Computed values

compound & space group & system & method & remark & result & experiment \\
\hline
ordered In$_{0.25}$Ga$_{0.75}$As & P3m1 & V$_{In}$[0], 32 atoms per supercell & HSE06 hybrid DFT & doubtful & calculated largest E$_{g}$ near the Fermi energy 0.668 eV & In0.25Ga0.75As (alloy, F-43m): band gap = 1.18 eV (film, strained on GaAs, optical measurement) \\
KScTl$_{2}$I$_{6}$ & R3 & Br$_{I}$ (site 1 of 2), substitution level 1/18 & HSE06 hybrid DFT & - & calculated largest E$_{g}$ near the Fermi energy 3.413 eV; calculated energy gap between occupied and unoccupied states 3.413 eV & - \\
Ga6AlP6As & R3m & neutral P-on-Ga antisite (site 5 of 6), 42-atom cell & HSE06 hybrid DFT & - & calculated largest E$_{g}$ near the Fermi energy 0.646 eV; calculated energy gap between occupied and unoccupied states 0.422 eV & - \\
ScAgSnS4 & Imma & Cl substituting for S (next to 1 Ag, 1 Sc and 2 Sn), 1 in 16 & r2SCAN+SOC & - & calculated largest E$_{g}$ near the Fermi energy 0.364 eV; calculated energy gap between occupied and unoccupied states 0.000 eV & - \\
Gd$_{2}$GeO$_{5}$ & P2$_{1}$/c & - & HSE06 hybrid DFT & - & calculated largest E$_{g}$ near the Fermi energy 5.478 eV; calculated energy gap between occupied and unoccupied states 5.478 eV; max. atomic spin moment m$_{s}$ 6.846 μ_B & - \\
Ga$_{6}$P$_{3}$As$_{2}$Sb & Pm & - & DSH & - & calculated largest E$_{g}$ near the Fermi energy 1.301 eV; calculated energy gap between occupied and unoccupied states 1.301 eV & - \\
Rb2ThPbS4 & P2/m & Sr substituting for Pb, 1 in 4 & DFT (PBEsol) & - & calculated largest E$_{g}$ near the Fermi energy 1.910 eV; calculated energy gap between occupied and unoccupied states 1.910 eV & - \\
W3MoS8 & P-6m2 & neutral W-on-Mo antisite, 48-atom cell & HSE06+D3(BJ) & - & calculated largest E$_{g}$ near the Fermi energy 1.357 eV; calculated energy gap between occupied and unoccupied states 1.357 eV & Mo0.25W0.75S2 (alloy, P63/mmc): optical gap = 1.9 eV (1 layer, reflectance contrast at room temperature) \\
ordered Mg$_{0.25}$Cd$_{0.75}$S & P3m1 & - & r2SCAN meta-GGA & - & calculated largest E$_{g}$ near the Fermi energy 1.966 eV; calculated energy gap between occupied and unoccupied states 1.966 eV & - \\
ordered SrHf$_{0.75}$Zr$_{0.25}$O$_{3}$ & P-1 & - & DD-r2SCANH & - & calculated largest E$_{g}$ near the Fermi energy 6.742 eV; calculated energy gap between occupied and unoccupied states 6.742 eV & - \\
ordered Ga$_{0.625}$Al$_{0.375}$As$_{0.875}$Sb$_{0.125}$ & Pm & - & HSE03 & - & calculated largest E$_{g}$ near the Fermi energy 0.949 eV; calculated energy gap between occupied and unoccupied states 0.949 eV & - \\
cadmium diarsenide & I4$_{1}$22 & Mo$_{Cd}$, substitution level 1/16 & DD-PBE0 & doubtful: the run may have ended in a false, metastable or unconverged electronic or spin state & calculated largest E$_{g}$ near the Fermi energy 0.593 eV; calculated energy gap between occupied and unoccupied states 0.593 eV; total magnetic moment per cell 2 μ_B; max. atomic spin moment m$_{s}$ 1.775 μ_B & undoped CdAs2 (I4122): band gap = 0.99 eV (300 K, optical absorption) \\
CsMg$_{4}$As$_{3}$ & P4/mmm & Cs$_{i}$[0], 32 atoms per supercell & r2SCAN meta-GGA & - & calculated largest E$_{g}$ near the Fermi energy 1.633 eV; calculated energy gap between occupied and unoccupied states 0.000 eV & - \\
CdZnGeO4 & I212121 & neutral Ge interstitial, 28-atom cell & HSE06 hybrid DFT & - & calculated largest E$_{g}$ near the Fermi energy 1.482 eV; calculated energy gap between occupied and unoccupied states 1.482 eV & - \\
AgCuCdSnSe$_{4}$ & I-4 & Cl$_{Se}$, substitution level 1/20 & rev-vdW-DF2 & - & calculated largest E$_{g}$ near the Fermi energy 0.235 eV; calculated energy gap between occupied and unoccupied states 0.000 eV & - \\
ordered Cd$_{2}$Sn$_{0.5}$Ge$_{0.5}$O$_{4}$ & C2/m & Ge$_{i}$[0], 28 atoms per supercell & r2SCAN meta-GGA & - & calculated largest E$_{g}$ near the Fermi energy 0.741 eV; calculated energy gap between occupied and unoccupied states 0.741 eV & - \\
Ca$_{2}$Al$_{2}$Se$_{5}$ & P-3m1 & V$_{Ca}$[0], 36 atoms per supercell & HSE06+D3(BJ) & doubtful: the moment doesn't fit the electron count, so bands are partly filled on this k-mesh & calculated largest E$_{g}$ near the Fermi energy 1.238 eV; calculated energy gap between occupied and unoccupied states 0.000 eV; total magnetic moment per cell 1 μ_B; max. atomic spin moment m$_{s}$ 0.250 μ_B & - \\
lutetium disilicate & C2/m & Ta$_{Lu}$, with 12.5% tantalum & HSE06 hybrid DFT & - & calculated largest E$_{g}$ near the Fermi energy 4.418 eV; calculated energy gap between occupied and unoccupied states 1.759 eV; total magnetic moment per cell 2 μ_B; max. atomic spin moment m$_{s}$ 1.066 μ_B & undoped Lu2Si2O7 (C2/m): optical gap = 7.15 eV (10 K, exciton peak in synchrotron VUV luminescence excitation) \\
FrAsSe3 & P21 & neutral Se-on-As antisite, 30-atom cell & HSE06 hybrid DFT & doubtful & calculated largest E$_{g}$ near the Fermi energy 0.988 eV & - \\
Cu2CdSiS4 & Pmn21 & Ca substituting for Cd, 1 in 4 & SG4 & - & calculated largest E$_{g}$ near the Fermi energy 1.241 eV; calculated energy gap between occupied and unoccupied states 1.241 eV & undoped Cu2CdSiS4 (wurtz-stannite, Pmn21): band gap = 2.45 eV (300 K, indirect) \\
Mg$_{8}$Al$_{4}$Ta$_{4}$SeN$_{15}$ & P1 & - & HISS & - & calculated largest E$_{g}$ near the Fermi energy 3.237 eV; calculated energy gap between occupied and unoccupied states 1.527 eV; max. atomic spin moment m$_{s}$ 0.354 μ_B & - \\
NaIn$_{2}$GaF$_{6}$ & Fm-3m & - & r2SCAN+rVV10 & - & calculated largest E$_{g}$ near the Fermi energy 3.367 eV; calculated energy gap between occupied and unoccupied states 3.367 eV & - \\
CsKCd2P2 & P-3m1 & neutral Cs vacancy, 24-atom cell & r2SCAN meta-GGA & - & calculated largest E$_{g}$ near the Fermi energy 0.819 eV; calculated energy gap between occupied and unoccupied states 0.000 eV & - \\
Hf$_{3}$Ti$_{3}$TeS$_{5}$Se$_{6}$ & P3 & dopants far apart & HSE06+D3(BJ) & - & calculated largest E$_{g}$ near the Fermi energy 0.427 eV; calculated energy gap between occupied and unoccupied states 0.427 eV & - \\
reidite (zirconium(IV) silicate) & - & Ir$_{Zr}$, substitution level 1/8 & TM & - & calculated largest E$_{g}$ near the Fermi energy 1.821 eV; calculated energy gap between occupied and unoccupied states 0.298 eV & undoped ZrSiO4 (body-centred tetragonal, I41/amd): band gap = 6.5 eV (approximate experimental value) \\
ordered Si$_{0.5}$Sn$_{0.5}$ & I-4 & - & HSE06 hybrid DFT & - & calculated largest E$_{g}$ near the Fermi energy 0.992 eV; calculated energy gap between occupied and unoccupied states 0.992 eV & - \\
Ca2SnSe4 & Cmmm & - & r2SCAN meta-GGA & - & calculated largest E$_{g}$ near the Fermi energy 0.914 eV; calculated energy gap between occupied and unoccupied states 0.746 eV & - \\
Mg$_{2}$ScBiO$_{6}$ & R3 & Sn$_{Sc}$, substitution level 1/7 & DFT-LDA & - & calculated largest E$_{g}$ near the Fermi energy 1.772 eV; calculated energy gap between occupied and unoccupied states 0.000 eV & - \\
NiCdF6 & R-3 & - & DFT (PBEsol) & - & calculated largest E$_{g}$ near the Fermi energy 1.323 eV; calculated energy gap between occupied and unoccupied states 1.323 eV & - \\
Ca7Mg2SN5 & P1 & close pair & HSE06 hybrid DFT & - & calculated largest E$_{g}$ near the Fermi energy 1.318 eV; calculated energy gap between occupied and unoccupied states 0.664 eV & - \\
rutile-type zirconium(IV) oxide & - & F$_{O}$, with 25% fluorine & r2SCAN+rVV10 & - & calculated largest E$_{g}$ near the Fermi energy 3.374 eV; calculated energy gap between occupied and unoccupied states 0.000 eV & undoped ZrO2 (phase not stated): band gap = 5.8 eV \\
Sr5SSe4 & I4/mmm & neutral Se vacancy (site 2 of 2), 30-atom cell & HSE06 hybrid DFT & - & calculated largest E$_{g}$ near the Fermi energy 2.040 eV; calculated energy gap between occupied and unoccupied states 0.518 eV; total magnetic moment per cell 0.000 μ_B; max. atomic spin moment m$_{s}$ 0.000 μ_B & - \\